[r2SCAN] CoZn2In (P2_1/c): net magnetic moment μ = 0.25 Bohr magnetons per atom
[r²SCAN+rVV10] InAlNbTe5 (P2_1): E_form = -0.48 eV per atom
[r2SCAN] TiIr2O6 (P-42_1m) (remark: the magnetic order is undecided): net magnetic moment μ = 0.08 Bohr magnetons per atom
[r²SCAN+U+rVV10] V2WO7 (P2_1/c): volume per atom = 10.6 Å³/atom
[r2SCAN] Bi2O3 (Ama2), no spin: E_form = -1.23 eV per atom; vs lab value: Bi2O3 (P21/c): formation enthalpy -137.1 kcal/mol (291 K)
[r2SCAN] ThFe10Ge2 (Immm): net magnetic moment μ = 1.89 Bohr magnetons per atom
[r2SCAN] Nb2Si (I4/mcm): logarithmic average phonon frequency ω_log in r2SCAN = 18.1 meV, r2SCAN London penetration depth λ_L in the clean limit = 71 nm, clean-limit coherence length (r2SCAN) = 1041 nm, electron–phonon coupling constant times mean square phonon energy in r2SCAN = 189 meV²
[r2SCAN] Mn4PbAs2 (R-3m): crystallographic density D_x = 6.95 g cm⁻³, energy relative to the most stable decomposition products = 96 meV/atom, cohesive energy E_c = 3.28 eV per atom, N(E_F) = 0.43 per eV per atom
[r2SCAN] Sc6Rh8Ir8Si7 (Fm-3m): E_form = -0.95 eV per atom
[r²SCAN+U] ZnMnO2 (P3m1): maximum local moment m_max = 3.98 μB, magnetization = 0.00 T, energy advantage of parallel spin alignment over the best alternative arrangement = -140 meV per magnetic atom
[r2SCAN] BiMnSiO5(100) surface (C2/c): IP = 5.90 eV
[r²SCAN+rVV10] rocksalt LaP (Fm-3m): volume per atom = 27.7 Å³/atom; vs lab value: volume 27.18 Å³/atom (diffraction)
[r²SCAN+U] InGaV2O6 (C2/m): volume per atom = 11.4 Å³/atom
[r2SCAN] Nb5Ru4B (P-1): crystallographic density D_x = 9.80 g cm⁻³, energy relative to the most stable decomposition products = 43 meV/atom, cohesive energy E_c = 6.73 eV per atom, N(E_F) = 0.68 per eV per atom
[r²SCAN+U] GaGeNbO6 (P321), spin-unpolarized: volume per atom = 10.2 Å³/atom
[r2SCAN] KCuFe2Se4·H2O (P4_1): maximum local moment m_max = 3.41 μB, magnetization = 0.00 T, energy advantage of parallel spin alignment over the best alternative arrangement = -386 meV per magnetic atom
[r²SCAN+rVV10] BiSbF (C2/m): E_form = -0.94 eV per atom
[r²SCAN+rVV10] BiAs(100) surface (C2/m): E_vac − E_F = 4.09 eV
[HSE06] H6B8O15 (Pc): calculated minimum direct band gap = 9.57 eV
[r²SCAN+rVV10] Nb3MnP4 (Pmm2) (remark: the magnetic order is undecided): net magnetic moment μ = 0.25 Bohr magnetons per atom
[HSE06] CdFe2Te4 (I-4): calculated band-gap energy = 1.27 eV
[r2SCAN] Ru3Au5 (Cmmm): crystallographic density D_x = 16.32 g cm⁻³, energy relative to the most stable decomposition products = 399 meV/atom, cohesive energy E_c = 4.10 eV per atom, N(E_F) = 0.62 per eV per atom
[PBEsol] Co3Ga2 (R-3m): net magnetic moment μ = 0.65 Bohr magnetons per atom
[r2SCAN] Ti3N2(10-14) surface (R-3c): surface energy per unit area = 2.49 J/m²
[PBEsol+DMFT at 600 K with a fixed double counting, paramagnetic] Co6RhPd (Fm-3m), double counting: fixed, bands: pbesol, kelvin: 600: DMFT gap in the paramagnetic phase = 0.0 eV, DMFT mass enhancement = 2.53, electronic specific heat coefficient γ per formula unit from dynamical mean-field theory = 140.2 mJ/(mol K²), largest long-lived local moment of the paramagnet along a single axis from dynamical mean-field theory = 1.01 μB, maximum instantaneous local moment along a single axis (DMFT) = 1.71 μB
[r²SCAN+rVV10] sulvanite-type Cu3TaSe4: E_form = -0.57 eV per atom
[PET-MAD, harmonic, on a structure that the potential relaxed and DFT didn't] NbIn5Al (Pmm2): frequency of the softest zone-centre optic mode with a machine-learning interatomic potential (negative when imaginary) = -10 cm^-1, highest Γ-point phonon frequency without LO-TO splitting (machine-learning potential) = 335 cm^-1, phonon ω_min over cell-doubling q (ML potential, < 0 if imaginary) = -10 cm^-1, most negative phonon frequency (MLIP, 0 if no imaginary modes) = -10 cm^-1, phonon ω_max (MLIP) = 339 cm^-1
[r2SCAN] Ga4O3 (C2/c): crystallographic density D_x = 5.14 g cm⁻³, energy relative to the most stable decomposition products = 23 meV/atom, cohesive energy E_c = 4.33 eV per atom, N(E_F) = 0.05 per eV per atom
[r2SCAN] antiperovskite Mn3ZnN (Pm-3m), (100) surface: surface energy per unit area = 1.34 J/m²
[r²SCAN+U] MnIr2O5 (Pmn2_1): E_form = -1.25 eV per atom
[r2SCAN] Cu2Mg2O3 (P4/mmm): crystallographic density D_x = 5.02 g cm⁻³, energy relative to the most stable decomposition products = 264 meV/atom, cohesive energy E_c = 4.47 eV per atom, N(E_F) = 0.16 per eV per atom
[r2SCAN] K2LiSb3O9 (Pnn2): calculated band-gap energy = 2.96 eV